Simulation summary

We ran PBE on Mg3In3Si2 (Pm) and found that its calculated band gap is 0.00 eV. When ordered SnSSe0.25Te0.75 (Cm, monoclinic) is calculated with PBEsol, the density of states within about 0.4 eV of the Fermi level is 0.217 states/eV per atom. When HfZrTi2Ge4 (Pmm2) (1 + 1 superlattice) is calculated with PET-MAD-S 1.6 (machine-learned potential), the shear modulus (Hill average) is 34.32 GPa and the Young's modulus (Hill average) is 93.49 GPa. When a sheet of InGaSSe is calculated with r2SCAN+D3(BJ) (remark: doubtful), the ionization potential is 6.18 eV. We ran rev-vdW-DF2 on an ultrathin sheet of MgSiS3 (2L, θ = 180°, S atop S) and found that its lattice constant a is 3.445 Å, its mean distance to the nearest neighbour is 2.375 Å, its height between the outermost atoms is 15.58 Å and its spacing of the two layers' centres is 9.556 Å. When an ultrathin sheet of Bi2Se2Te (parallel-stacked bilayer, Se on top of Bi) is calculated with PBE+rVV10L, the electron affinity is 4.75 eV. We ran PBE on cubic lanthanum aluminate (Pm-3m, cubic) and found that its energy of formation is -3.31 eV per atom. Experimentally, LaAlO3 (perovskite, R-3c) has a formation enthalpy of -1801.6 kJ/mol, or -3.7345 eV/atom (298 K). When ScLuO3 (P3m1) is calculated with MACE-MPA-0 (machine-learned potential), the energy of formation is -3.67 eV per atom. When ordered NbS1.5Te0.5 (P3m1, trigonal) is calculated with r²SCAN (remark: doubtful), the density of states within about 0.4 eV of the Fermi level is 0.718 states/eV per atom. We ran SevenNet-0+D3(BJ) (machine-learned potential) on a sheet of AsSbSe2Te (two layers, turned 180°, Se over Te) and found that its binding energy of the two layers is 0.469 J/m². We ran SevenNet-0 (machine-learned potential) on Sc2TaNbO8 (Pmma) (2 + 2 superlattice) and found that its energy of formation is -3.10 eV per atom. We ran LAK on AgCuSn (I4/mmm) and found that its density of states within about 0.4 eV of the Fermi level is 0.311 states/eV per atom. When TaAgS2 (P63mc) is calculated with vdW-DF-cx, the energy of formation is -0.97 eV per atom. When NaLiMgGeO4 (C2/m, monoclinic) (2/2 superlattice) is calculated with PBEsol, the mean distance from Li to its 6 nearest neighbours is 2.256 Å and the mean distance from Na to its 6 nearest neighbours is 2.315 Å. We ran PBEsol on A15 V3Ni and found that its volume is 12.3 Å³ per atom. When Sn (tin) (P63/mmc, hexagonal) is calculated with r²SCAN, the volume is 27.3 Å³ per atom. In experiments on Sn (I41/amd), the volume is 27.06 Å³/atom (298 K, diffraction).